{"compound": "Na7CN2", "space_group": "C2/m, #12", "method": "r2SCAN", "mean atomic volume [Å³/atom]": 24.4}
{"compound": "magnesium cadmium zirconium nitride MgCdZr8N12", "space_group": "P2/m, #10", "method": "r2SCAN", "mean atomic volume [Å³/atom]": 13.2}
{"compound": "HfTi4Ta4W intermetallic", "space_group": "P4/m, #83", "system": "spin-restricted", "method": "r2SCAN", "mean atomic volume [Å³/atom]": 17.9}
{"compound": "potassium metagallate (KGaO2)", "space_group": "Pbca, #61", "method": "r2SCAN", "mean atomic volume [Å³/atom]": 15.1, "observed": "volume 15.07 Å³/atom (diffraction)"}
{"compound": "Ba4MnNb3O12", "space_group": "Im-3m", "method": "r2SCAN", "mean atomic volume [Å³/atom]": 13.9}
{"compound": "molybdenum gallium germanide MoGaGe2", "space_group": "P42/mnm, #136", "method": "r2SCAN", "mean atomic volume [Å³/atom]": 18.9}
{"compound": "K3C4S", "space_group": "R-3m, #166", "method": "PBEsol", "mean atomic volume [Å³/atom]": 24.0}
{"compound": "MnPd3 intermetallic", "space_group": "P63/mmc, #194", "method": "r2SCAN", "mean atomic volume [Å³/atom]": 15.0, "observed": "MnPd3 (I4/mmm): volume 14.83 Å³/atom (diffraction)"}
{"compound": "samarium gallium antimonide SmGaSb2", "space_group": "C2221, #20", "method": "r2SCAN", "mean atomic volume [Å³/atom]": 26.2, "observed": "volume 25.77 Å³/atom (295 K, diffraction)"}
{"compound": "Sr3Ge2P2", "space_group": "P21/m", "method": "r²SCAN+rVV10", "mean atomic volume [Å³/atom]": 29.8}
{"compound": "NaSbN2", "space_group": "R3m, #160", "method": "rev-vdW-DF2", "mean atomic volume [Å³/atom]": 13.0}
{"compound": "monazite lanthanum chromate(V)", "method": "r²SCAN+U", "mean atomic volume [Å³/atom]": 13.7}